CdI2-type GeI2 by optB88-vdW -> formation energy -0.36 eV/atom; vs measured: formation enthalpy -77.83 kJ/mol (powder, 298 K, solution calorimetry)